Calculated properties

Zn2Mg3O5 (R-3m), ε_[1-100] = -1%, uniaxial / rigid-ion Morse (force field) / energy relative to the unstrained cell: 0.793 meV/atom / uniaxial stress, positive in tension: -2.729 GPa
Li4TiO4 (Cmcm), +1% uniaxial strain along [001] / PBE / energy relative to the unstrained cell: 0.360 meV/atom / uniaxial stress, positive in tension: 1.200 GPa
Ti4ZrN5 (R-3m) / GFN1-xTB (tight binding) / volume: 9.3 Å³ per atom
SnZrHfSe6, two-dimensional crystal / r²SCAN+SOC / ionization potential: 6.04 eV
AuInNF (R3m) / PBE+D3(BJ) / energy of formation: -0.10 eV per atom
TiMnO2Br2 (Pmm2), ε_[100] = -1%, uniaxial / rev-vdW-DF2 / volume: 18.6 Å³ per atom
AlIn2ScO6 (R3), under biaxial strain of -2.4% in the (0001) plane / PBEsol / energy relative to the unstrained cell: 16.21 meV/atom / mean in-plane stress, positive in tension: -9.588 GPa
Sn2GaNbO6 (P4/mmm) / SevenNet-l3i5 (machine-learned potential) / energy of formation: -1.71 eV per atom
Sn2Cu3In2 (C2/m) / PBE / density of states within about 0.2 eV of the Fermi level: 0.402 states/eV per atom
Al4YLa3O12 (Im-3m), under 3 GPa / PBEsol / lowest optical phonon at the zone centre (negative if imaginary): -137.9 cm⁻¹
AgNi2Ge (Fm-3m), fixed Ni2ZnGe cell / r2SCAN / net moment: 0.00 μB per atom
K6Si2O7 (P21/c), ε_[010] = +0.8%, uniaxial / r2SCAN / mean electron mass: 0.49 electron masses
Ni3Li4O3F4 (I4/mmm) / PBE+U / net moment: 0.00 μB per atom
ZrRbBr3 (P63/mmc), sheared by +1.5% between the [1-100] and [11-20] axes / PBEsol / density of states within about 0.2 eV of the Fermi level: 0.474 states/eV per atom / energy relative to the unstrained cell: 0.100 meV/atom / shear stress: 0.078 GPa
ZnMgO2 (P3m1), under biaxial strain of +0.5% in the (0001) plane / GLLB-SC / calculated smallest direct gap: 3.956 eV [measured: ZnMgO2 (alloy, P63mc): band gap = 4.5 eV (film)]
WNbS2Te2 (P3m1) / r2SCAN / calculated band gap: 0.00 eV
ZnMg2O3 (P-3m1), ε_[0001] = -0.8%, uniaxial / r²SCAN+D4 / hole mass (harmonic mean over directions): 1.114 m_e / energy relative to the unstrained cell: 0.592 meV/atom / uniaxial stress, positive in tension: -2.553 GPa
ilmenite NaBiO3 (R-3) / HSE06@PBE / calculated smallest direct gap: 2.826 eV
PtCoFe2 (R3m) / LDA / net moment: 1.81 μB per atom
HfNb3WC5 (R3m) / MACE-MPA-0 (machine-learned potential) / energy of formation: -0.50 eV per atom
ErNbO4 (I-4m2), +2% biaxial strain in the (001) plane / PBEsol / net moment: 0.50 μB per atom
wurtz-stannite ZnCu2SiS4, under biaxial strain of -1.2% in the (001) plane / PBEsol / calculated smallest direct gap: 1.413 eV [measured: unstrained ZnCu2SiS4 (wurtz-stannite, Pmn21): smallest direct gap = 3.39 eV (single crystal, E perpendicular to c, extrapolated to 0 K, piezoreflectance)]
Al2PAs (R3m) / PW91 (remark: doubtful: it includes the strain energy of another functional's geometry) / energy of formation: -0.59 eV per atom
Mn2PdNi5 (Pmmm) / PBEsol / volume: 11.4 Å³ per atom
InMo6S8 Chevrel phase, under biaxial strain of -0.75% in the (0001) plane / r2SCAN (remark: doubtful) / density of states within about 0.4 eV of the Fermi level: 0.459 states/eV per atom
Al2GaIn2P5 (Cm), -3% (001) biaxial strain, out-of-plane dimension fixed / AM05 / calculated smallest direct gap: 1.819 eV
NbHf2TaGe4 (Pmmm) / PBE+rVV10L / density of states within about 0.2 eV of the Fermi level: 0.465 states/eV per atom
HfSi3O8 (C2), ε_[001] = +1.6%, uniaxial / PBE / longest distance from Hf to its first shell of neighbours: 1.943 Å / mean transverse strain: -0.084 %
half-Heusler TiCoSb (F-43m), -2.4% uniaxial strain along [110] / PET-MAD-S 1.6+D3(BJ) (machine-learned potential) / energy relative to the unstrained cell: 6.165 meV/atom / uniaxial stress, positive in tension: -5.042 GPa
BaCo3Ir4O12 (Im-3) / r2SCAN / net moment: 0.25 μB per atom
Bi2LuO4Br (P4/mmm), fixed NdBi2O4Br cell / PW91 / calculated band gap: 1.31 eV
La2SiGe (Pmn21) / LDA / density: 6.342 g/cm³ / mean distance to the nearest neighbour: 2.823 Å / lattice constant a: 3.986 Å / lattice constant b: 8.338 Å / lattice constant c: 5.964 Å / mean distance from the La site to its 7 nearest neighbours: 3.161 Å